DFT results

DFT-HSE06 run on Y5GaN6 in P-6m2 finished: calculated band gap = 2.00 eV
DFT-PBE run on BSb, atomically thin sheet, -1% biaxial strain in its plane finished: calculated band gap = 0.32 eV
r²SCAN+D3(BJ) run on Ga3PAs2 in P3m1, P3m1 order with 33% unlike pairs finished: calculated band gap = 1.16 eV
RPBE run on VWCO in R3m finished: calculated band gap = 0.00 eV
GW (G0W0 from PBE) run on cubic GaSb, at 2 GPa finished: calculated band gap = 0.93 eV; vs lab value: GaSb (cubic, F-43m) at ambient pressure: band gap 0.7 eV (300 K)
r²SCANh run on ScInAlN3 in P3m1 finished: calculated band gap = 2.85 eV
DFT (LDA) run on ZrSnS4, sheet, +2.4% uniaxial strain in its plane, at right angles to a shortest lattice vector, other dimensions held finished: calculated band gap = 0.17 eV
rVV10 run on Sn2SSe2Te in P3m1 finished: calculated band gap = 0.00 eV
DFT-HSE06 run on ordered PbHf0.5Ti0.5O3 in I4/m, +1.6% biaxial strain in the (001) plane, other dimensions held finished: calculated band gap = 3.50 eV
PBE+D3 run on CaZn3O4 in R3m, -3.6% uniaxial strain along [11-20], other dimensions held finished: calculated band gap = 0.95 eV
TPSS run on ordered Mg0.5Zn0.5O in P4mm finished: calculated band gap = 1.97 eV; vs lab value: Mg0.5Zn0.5O (alloy, P63mc): band gap 4.5 eV (film)
DFT-PBE run on CsKRuF6 in F-43m finished: calculated band gap = 0.00 eV
DFT-HSE06 run on KBaTiNbO6 in F-43m finished: calculated band gap = 2.99 eV
HSE06@PBE run on pyrochlore Y2Ge2O7 in Fd-3m (remark: doubtful: the k-points may have missed a band edge, or a crossing of bands) finished: calculated band gap = 5.07 eV
rev-vdW-DF2 run on PbGeO2 in Cm finished: calculated band gap = 1.46 eV
DFT-PBEsol run on AgIn in P3m1, +0.8% uniaxial strain along [0001] finished: calculated band gap = 0.00 eV